We ran r2SCAN on La2Ir3CuSi4 [P-4m2] and found that its volume is 17.6 Å³ per atom.

We ran r2SCAN on Bi2CdHfO6 [R3] and found that its volume is 14.7 Å³ per atom.

When Ca7Tl2PbN2 [Cmmm] is calculated with r2SCAN, the volume is 24.5 Å³ per atom.

When KBe2PH2 [Cmcm] is calculated with r2SCAN, the volume is 15.0 Å³ per atom.

We ran r2SCAN on Fe2NiPd [I4/mmm] and found that its volume is 12.5 Å³ per atom.

We ran r²SCAN+U+rVV10 on K2WCl6 [C2/m] and found that its volume is 26.1 Å³ per atom.

When Cs3Te2S [P-62m] is calculated with r²SCAN+rVV10, the volume is 47.6 Å³ per atom.

When C6H8AuCl5N4 [C2/c] is calculated with r²SCAN+rVV10, the volume is 13.5 Å³ per atom. Measurements on C6H8AuCl5N4 (C2/c) find a volume of 14.07 Å³/atom (213 K, diffraction).

When Y2MgCo2 [Immm] is calculated with r2SCAN, the volume is 20.2 Å³ per atom.

When Ti5WAl2 [I4/mmm] is calculated with r2SCAN, the volume is 16.4 Å³ per atom.

We ran r2SCAN on Sc4GaSe2S [P2/m] and found that its volume is 20.0 Å³ per atom.

When Sc8RhSn2 [Immm] is calculated with r2SCAN, the volume is 22.3 Å³ per atom.